α-niobium(IV) oxide (#88) by LAK => sound velocity, longitudinal 7.68 km s⁻¹, transverse acoustic velocity 3.96 km s⁻¹, Debye temperature (Θ$_D$) 573 K [measured: longitudinal speed of sound = 7.832 km/s (tetragonal, 296 K, Hill average from single-crystal constants, ultrasonic pulse), transverse speed of sound = 4.069 km/s (tetragonal, 298 K, Hill average from single-crystal constants, ultrasonic pulse), Debye temperature = 597.1 K (tetragonal, 298 K, from elastic constants, Hill average from single-crystal constants, ultrasonic pulse)]
wurtzite InN (P63mc) by r2SCAN+rVV10 => sound velocity, longitudinal 5.61 km s⁻¹, transverse acoustic velocity 2.83 km s⁻¹, Debye temperature (Θ$_D$) 379 K [measured: Debye temperature = 674 K (300 K)]
LiF (Fm-3m) by LDA => sound velocity, longitudinal 7.68 km s⁻¹, transverse acoustic velocity 4.65 km s⁻¹, Debye temperature (Θ$_D$) 781 K [measured: longitudinal speed of sound = 7.323 km/s (isotropic speed), transverse speed of sound = 4.285 km/s (rock salt, 297 K, adiabatic, Hill average from single-crystal constants, resonance), Debye temperature = 734 K (from elastic constants measured near 0 K)]
thulium nickel borocarbide (#139) by r2SCAN+rVV10 => sound velocity, longitudinal 6.13 km s⁻¹, transverse acoustic velocity 3.16 km s⁻¹, Debye temperature (Θ$_D$) 475 K [measured: TmNi2B2C (phase not stated): Debye temperature = 320 K (1.5 to 400 K, calorimetric, specific heat)]
hexagonal CuDyGe (#186) by BLYP => sound velocity, longitudinal 4.05 km s⁻¹, transverse acoustic velocity 2.30 km s⁻¹, Debye temperature (Θ$_D$) 276 K
rutile chromium(IV) oxide (#136) by optB88-vdW => sound velocity, longitudinal 9.01 km s⁻¹, transverse acoustic velocity 4.86 km s⁻¹, Debye temperature (Θ$_D$) 747 K
L12 Rh$_3$Hf by optB86b-vdW => sound velocity, longitudinal 5.46 km s⁻¹, transverse acoustic velocity 3.02 km s⁻¹, Debye temperature (Θ$_D$) 403 K [measured: Debye temperature = 400 K (calorimetric, annealed 3 h at 1700 C)]
hexagonal SnMn$_3$ (#194) by LDA => sound velocity, longitudinal 5.42 km s⁻¹, transverse acoustic velocity 2.57 km s⁻¹, Debye temperature (Θ$_D$) 360 K